DFT results

When SnCuSi2O6 in C2/c is calculated with r2SCAN, the effective mass of electrons is 3.60 mₑ.
When CoFe2Rh in Cmcm, No. 63 (+3% biaxial strain in the (001) plane) is calculated with PET-OMat-S (machine-learned potential), the E(ε) − E(0) is 20.37 meV per atom and the mean biaxial stress (tension positive) is 8.197 GPa.
When AsBrLi2Na2 in R3m, No. 160 is calculated with LDA, the enthalpy of formation is -0.9 eV per atom.
When a sheet of WS2 is calculated with PBE (remark: without LO-TO splitting), the highest optical phonon frequency at Γ is 423 cm^-1.
When Ag2Cu2In3Sn in Pmm2, No. 25 is calculated with PBEsol, the average DOS within approximately ±0.2 eV of the Fermi level is 0.326 states/eV per atom.
We ran PBEsol on Ag2As3CsIn2 in P-4m2, No. 115 (+0.75% biaxial strain in the (001) plane) and found that its a-axis lattice constant is 4.447 Å, its c-axis length is 10.63 Å, its crystal density is 6.341 g/cm³, its average nearest-neighbor distance is 2.792 Å, its shortest bond length from In to its first coordination sphere is 2.739 Å and its maximum first-shell In–neighbour separation r_max is 3.158 Å.
We ran PET-OMAD-S+D3(BJ) (machine-learned potential) on In2Ga2Se3Te in P3m1 and found that its bulk modulus B0 is 36 GPa.
When Na2NbO6Ta in R3, No. 146 (-0.5% uniaxial strain along [0001]) is calculated with PET-OMAD-S (machine-learned potential), the average volume per atom is 12 Å3/atom.
In the lab, BP (F-43m) shows a shear modulus of 157 GPa (polycrystal, derived from nanoindentation modulus and X-ray bulk modulus) and a Young's modulus of 324 GPa. When wurtzite boron phosphide in P63mc, No. 186 is calculated with LDA, the Hill-averaged shear modulus GH is 169.1 GPa, the polycrystalline Young's modulus (Hill) is 384.9 GPa, the elastic stiffness coefficient c11 is 428.2 GPa, the elastic stiffness coefficient c12 is 67.04 GPa and the elastic stiffness coefficient c13 is 30.29 GPa.
When CoNi3Si8 in Pmmm, No. 47 (+2% biaxial strain in the (001) plane) is calculated with PBE (remark: without LO-TO splitting), the highest optical phonon frequency at Γ is 387 cm^-1.
When MgO8Zn7 in P3m1, No. 156 (-1% biaxial strain in the (0001) plane) is calculated with PBEsol, the strain perpendicular to the (0001) plane is 1.022 %.
When Cd5HgTe6 in P-3m1 is calculated with PBEsol, the crystal density is 7.809 g/cm³, the average nearest-neighbor distance is 2.998 Å, the a-axis lattice constant is 4.237 Å, the c-axis length is 20.91 Å and the average Te-site bond length (6 nearest neighbors) is 3.003 Å.